Simulation summary

rhombohedral YTeF(11-20) surface (R-3m), 4.1-Å-thick slab by PET-OMAD-S (machine-learned potential) => E_surf 0.4 J/m²
Mg4SiGe (R-3m), (11-20) surface, 11.2 Å film by r2SCAN+D3(BJ) => E_surf 1.1 J/m²
orthorhombic WMo3S8 (Pmm2) by PBE+D3(BJ) => lattice parameter a 3.150 Å, lattice parameter b 12.08 Å, c 5.456 Å
SiO2 (R32), Sb substituting for Si, 1 in 9 by DFT-PBE => c 7.821 Å, ⟨d⟩ from the doped site to its 4 NNs 1.993 Å, per-atom volume change ΔV/V0 5.089 %
trigonal Ge2As2Te5 (P-3m1), neutral vacant Te site (next to 3 As), calculated in a cell of 36 atoms by DFT (LDA) (remark: doubtful: the moment doesn't fit the electron count, so bands are partly filled on this k-mesh) => net spin magnetic moment per cell 1.514 μB, maximum site-projected spin moment 0.290 μB
tetragonal WPt3(100) surface (I4/mmm), 5.9-Å-thick slab by DFT-PBE => computed band gap 0.0 eV
orthorhombic Na2CrO4 (Cmcm) by LDA+U => cell volume per atom 13 Å3/atom [experimental value: volume 13.84 Å³/atom (diffraction)]
Sn4Ge2Se3Te3 (Pm) by r2SCANh => computed max. energy gap near EF 0.698 eV, computed energy gap between occupied and unoccupied states 0.698 eV
rocksalt ZrN(001) surface (Fm-3m), 4.6-Å-thick slab by DFT-PBEsol => work function Φ 2.7 eV [experimental value: ZrN (Fm-3m): work function 3.9 eV]
MoSe2, vanadium substitutional on Mo in a sheet, 25% V doping by DFT-r2SCAN => IP 5.6 eV
BaCO3 (Pnma), (001) surface, 8.9 Å film by HSE06@PBE => IP 5.4 eV
orthorhombic InGaAl2PAs3 (Amm2) by MACE-MPA-0 (machine-learned potential) => incompressibility 69 GPa
Ni12Al2BiSb (Fmm2), Zn substituting for Al, 1 in 4 by DFT-PBEsol => N(E) within ~0.4 eV of EF 0.838 states/eV per atom
wurtzite InN(10-10) surface (P63mc), 12.3-Å-thick slab by DFT-PBEsol => conduction band minimum below the vacuum level 5.0 eV [experimental value: InN (P63mc): electron affinity 5.8 eV (approximate)]
petříčekite (CuSe2), (100) facet, 7.4-Å-thick slab by optB88-vdW => N(E) within ~0.2 eV of EF 0.600 states/eV per atom
WMoS3Se, isolated sheet by DFT-r2SCAN (remark: doubtful) => conduction band minimum below the vacuum level 4.3 eV